Computed values

InS in #160 | PET-OMat-S+D3(BJ) (machine-learned potential) | incompressibility: 29 GPa
Pt3Al7 in #229 | SevenNet-0 (machine-learned potential) | GH: 20.02 GPa | E_Hill: 56.89 GPa | second-order elastic constant C11: 165.0 GPa | second-order elastic constant C12: 97.50 GPa | second-order elastic constant C44: 13.92 GPa | Poisson's ratio νH in the Hill approximation: 0.421
NbCo2Ti in #123 | PET-OMat-S (machine-learned potential) | V/N: 13.6 Å3/atom
HfNbMo2 in #10 | DFT (PBEsol) | mean density of states in a window of roughly ±0.2 eV centred on EF: 1.055 states/eV per atom
RbPdFeF5 in #74 | r2SCAN meta-GGA | maximum local spin moment: 3.810 μB
Y2Hf2O7 pyrochlore | r2SCAN meta-GGA | cell parameter a: 10.44 Å | ρ_calc: 7.561 g/cm^3 | average nearest-neighbour interatomic distance: 2.113 Å | shortest center-to-vertex distance in the O coordination polyhedron: 2.058 Å | longest O bond length in the first coordination shell: 2.259 Å
PbSnO2 in #99 | PBE+D3(BJ) | hole eff. mass (directional harmonic avg.): 1.996 m_e
Sr6N2BiAs in Fm-3m | DFT (PBE) | second-order elastic constant C44: 35.86 GPa | Poisson's ratio νH in the Hill approximation: 0.173 | aggregate compressional wave velocity VP: 4.395 km s⁻¹ | polycrystalline shear wave velocity: 2.763 km s⁻¹ | elastic-constant Debye temperature TD: 298.2 K
Hg2SeTe in #156, +3% uniaxial deformation along [11-20], cell otherwise fixed | HSE06 hybrid DFT (remark: doubtful: the gap is so narrow that the bands may be crossed or inverted) | calculated minimum vertical band gap: 0.077 eV
In4Ga2As3Sb3 in #5 | PET-OMAD-S+D3(BJ) (machine-learned potential) | V/N: 28.2 Å3/atom
HfSiSe4 in P-4m2 | DFT (PBEsol) | mean density of states in a window of roughly ±0.2 eV centred on EF: 0.166 states/eV per atom
Au4In in #187 | PBE+D3(BJ) | mean density of states in a window of roughly ±0.2 eV centred on EF: 0.285 states/eV per atom
SnPtS4 in #10, biaxially strained by +2% in the (100) plane | DFT-LDA (remark: doubtful: it includes the strain energy of another functional's geometry) | ΔE vs. the undeformed cell: 13.45 meV/atom
B2 RuAl | DFT (PBEsol) | incompressibility: 217 GPa [experiment: bulk modulus = 208 GPa (polycrystal, experimental column of Table 8)]
CdHgTe2 in #160 | RPBE (remark: doubtful: the gap is so narrow that the bands may be crossed or inverted) | calculated minimum vertical band gap: 0.060 eV
Cs4BaNi3F12 in #166 | PBE+U | maximum local spin moment: 1.830 μB
BaAl2SnO6 in P4/mmm | DFT-LDA (remark: doubtful: it includes the strain energy of another functional's geometry) | formation energy: -2.69 eV atom⁻¹
GeSi5 in #156, +2% uniaxial deformation along [0001], cell otherwise fixed | DFT (PBE) | average nearest-neighbour interatomic distance: 2.394 Å | shortest center-to-vertex distance in the Si coordination polyhedron: 2.389 Å | longest Si bond length in the first coordination shell: 2.459 Å
Ge3Si in P-4m2, +0.75% uniaxial strain along [100] | PET-OMat-S (machine-learned potential) | lowest zone-center optical phonon frequency (negative if imaginary): 88.49 cm^-1
PbSi4 in #160 | PET-OMat-S (machine-learned potential) | GH: 34.38 GPa | E_Hill: 87.13 GPa | Poisson's ratio νH in the Hill approximation: 0.267 | aggregate compressional wave velocity VP: 4.951 km s⁻¹ | polycrystalline shear wave velocity: 2.790 km s⁻¹ | elastic-constant Debye temperature TD: 320.2 K
SiO2 in #46, applied [001]–[100] shear of +4.5% | DFT (PBE) | calculated Eg: 5.56 eV [experiment: unstrained SiO2 (quartz, P3121): band gap = 9.0 eV (approximate)]
cotunnite-type SrH2 in Pnma | DFT (PBEsol) (remark: without LO-TO splitting) | highest Γ-point phonon frequency: 1059 cm^-1
NbCrN2 in P-6m2 | r2SCAN meta-GGA | formation energy: -0.78 eV atom⁻¹
Co2NiCu2 in #160, biaxially strained by -1.5% in the (0001) plane | DFT (PBEsol) | net magnetization: 0.71 Bohr magnetons per atom
LuScF6 in #164 | WC | V/N: 12.5 Å3/atom
NbW2MoSe8 in Pmm2, -2.25% biaxial strain in the (010) plane | GFN1-xTB (tight binding) | mean density of states in a window of roughly ±0.4 eV centred on EF: 0.317 states/eV per atom | ΔE vs. the undeformed cell: 10.22 meV/atom | average in-plane stress (σxx + σyy)/2 (tensile > 0): -4.029 GPa
MoIr in #166 | DFT (PBE) | mean density of states in a window of roughly ±0.2 eV centred on EF: 0.829 states/eV per atom | mean magnitude of the group velocity on the Fermi surface: 6.229 10⁵ m/s | direction-averaged Drude plasma frequency: 8.190 eV | basal-plane Drude plasma energy ħω_p: 8.623 eV | c-axis Drude plasma frequency: 7.245 eV | bulk resistivity × MFP, directional mean: 5.447 10⁻¹⁶ Ω m²
NaBr2F in #123 | DFT (PBEsol) (remark: doubtful) | direction-averaged optical dielectric constant: 3.888 | n∞ (orientational average): 1.972
RuMn3Te8 in R-3 | optB88-vdW | net magnetization: 0.27 Bohr magnetons per atom
WZ GaAs | GFN1-xTB (tight binding) | second-order elastic constant C44: 23.49 GPa | Poisson's ratio νH in the Hill approximation: 0.272 | calculated Vickers hardness (empirical relation): 4.458 GPa | aggregate compressional wave velocity VP: 4.345 km s⁻¹ | polycrystalline shear wave velocity: 2.432 km s⁻¹ | elastic-constant Debye temperature TD: 279.2 K [experiment: GaAs (F-43m): longitudinal speed of sound = 5.24 km/s, transverse speed of sound = 3.35 km/s (single crystal, 300 K, piezoelectrically active shear mode), Debye temperature = 344 K (0 K); GaAs (sphalerite, F-43m): Poisson's ratio = 0.29, Vickers hardness = 7.5 GPa (50 g load)]
rutile SnO2 in #136 | mBJ | conduction-band effective mass: 0.27 m_e [experiment: electron mass = 0.3 m_e (density-of-states)]
SrCo2P2 in #139 | vdW-DF-C09 | formation energy: -0.92 eV atom⁻¹